{"formula": "InHBrI", "sg": "R3m", "case": "on the lattice of YHBrI", "xc": "rVV10", "remark": "without LO-TO splitting", "highest Γ-point phonon frequency [1/cm]": 781}
{"formula": "MnFe2Ni3", "sg": "P4/mmm, #123", "xc": "MEAM (force field)", "remark": "without LO-TO splitting", "highest Γ-point phonon frequency [1/cm]": 275}
{"formula": "RbKZn2As2", "sg": "P-3m1", "xc": "DFT (PBEsol)", "remark": "without LO-TO splitting", "highest Γ-point phonon frequency [1/cm]": 242}
{"formula": "KScS2", "sg": "P-3m1", "xc": "DFT-LDA", "remark": "without LO-TO splitting", "highest Γ-point phonon frequency [1/cm]": 350}
{"formula": "CdHgSTe", "sg": "Cm, #8", "xc": "r2SCAN meta-GGA", "remark": "without LO-TO splitting", "highest Γ-point phonon frequency [1/cm]": 272}
{"formula": "lithium bromide", "sg": "P42/mnm, #136", "xc": "DFT (PBEsol)", "remark": "without LO-TO splitting", "highest Γ-point phonon frequency [1/cm]": 365, "lab value": "LiBr (Fm-3m): highest zone-centre phonon = 170 cm⁻¹ (film, far-infrared transmission)"}
{"formula": "Heusler TiFe2Sn", "sg": "Fm-3m", "case": "+1.8% shear strain between [001] and [110]", "xc": "r2SCAN meta-GGA", "remark": "without LO-TO splitting", "highest Γ-point phonon frequency [1/cm]": 282}
{"formula": "Ni3S", "sg": "Cmcm", "case": "+4.5% biaxial strain in the (001) plane, other dimensions held", "xc": "DFT (PBEsol)", "remark": "without LO-TO splitting", "highest Γ-point phonon frequency [1/cm]": 371}
{"formula": "beryllium telluride", "sg": "P42/mnm, #136", "case": "+1% axial strain in the [110] direction", "xc": "r2SCAN meta-GGA", "remark": "without LO-TO splitting", "highest Γ-point phonon frequency [1/cm]": 502, "lab value": "BeTe (F-43m): highest zone-centre phonon = 461 cm⁻¹ (film, Raman scattering)"}
{"formula": "MgHg5Se4Te2", "sg": "P3m1", "case": "on the lattice of MgCd5Se4Te2", "xc": "r2SCAN meta-GGA", "remark": "without LO-TO splitting", "highest Γ-point phonon frequency [1/cm]": 253}
{"formula": "magnesium metasilicate", "sg": "C2/m, #12", "xc": "rigid-ion Morse (force field)", "remark": "without LO-TO splitting", "highest Γ-point phonon frequency [1/cm]": 924, "lab value": "MgSiO3 (R-3): highest zone-centre phonon = 802 cm⁻¹ (powder, 293 K, Raman spectroscopy)"}
{"formula": "3R-molybdenum diselenide", "case": "+1.5% axial strain in the [1-100] direction", "xc": "r2SCAN+D3(BJ)", "remark": "without LO-TO splitting", "highest Γ-point phonon frequency [1/cm]": 352, "lab value": "MoSe2 (2H, P63/mmc): highest zone-centre phonon = 353 cm⁻¹ (few layers, film, 2 layers, 300 K, confocal Raman)"}